[r2SCAN+SOC] Ga3InP3Sb (R3m), biaxially strained by -0.5% in the (0001) plane: volume = 23.5 Å³ per atom
[LDA] YKO2 (P63/mmc) (remark: doubtful: it includes the strain energy of another functional's geometry): energy of formation = -3.10 eV per atom
[TM] ScAlN2 (Pmc21), +1.5% uniaxial strain along [010], other dimensions held: theoretical smallest direct gap = 2.365 eV
[PET-MAD-S 1.6 (machine-learned potential)] Hf2NaN3 (P-3m1), biaxially strained by +1% in the (0001) plane: lowest optical phonon at the zone centre (negative if imaginary) = 66.66 cm⁻¹
[PBEsol] ordered GaP0.5Sb0.5 (P-4m2): lowest optical phonon at the zone centre (negative if imaginary) = 65.31 cm⁻¹, mean lattice thermal conductivity at 300 K = 22.86 W/(m K), lattice thermal conductivity across the c axis at 300 K = 24.16 W/(m K), lattice thermal conductivity along the c axis at 300 K = 20.25 W/(m K), mean lattice thermal conductivity at 300 K with a single isotope of each element = 23.51 W/(m K)
[HSE06] ZnHgCd2Se4 (Cm), biaxially strained by -0.8% in the (001) plane: volume = 27.4 Å³ per atom
[AM05] Ir2CaAs2 (I4/mmm): volume = 18.7 Å³ per atom
[r2SCAN+D3(BJ)] MgCdS2 (P1) (remark: doubtful: it includes the strain energy of another functional's geometry): energy of formation = -1.22 eV per atom
[PET-OMat-S (machine-learned potential)] TiB (Pnma) (remark: without LO-TO splitting): top optical phonon = 767 cm⁻¹
[r2SCAN+rVV10] AuRbSe2 (P4/mbm): hole mass (harmonic mean over directions) = 4.064 m_e
[HSE06] kesterite-type CZGeS, biaxially strained by -1.5% in the (110) plane: theoretical smallest direct gap = 2.057 eV, energy relative to the unstrained cell = 3.936 meV/atom, mean in-plane stress, positive in tension = -2.249 GPa [experimental value: unstrained Cu2ZnGeS4 (I-4): band gap 2.25 eV (single crystal, spectroscopic ellipsometry at room temperature)]
[r²SCAN] Sc4As3S (Cmmm), biaxially strained by -1% in the (001) plane: volume = 19.5 Å³ per atom
[PBEsol] YPdZn (Cmcm): resistivity at 300 K = 18.3 μΩ cm
[GFN1-xTB (tight binding)] Si5Ge (P3m1): volume = 22.3 Å³ per atom
[r²SCAN] Ca2RbCl5 (Immm), sheared by +1.2% between the [010] and [100] axes: lowest optical phonon at the zone centre (negative if imaginary) = 43.65 cm⁻¹
[r²SCAN] Al2Au2Se3Te (C2), under an applied pressure of 4 GPa: volume = 23.2 Å³ per atom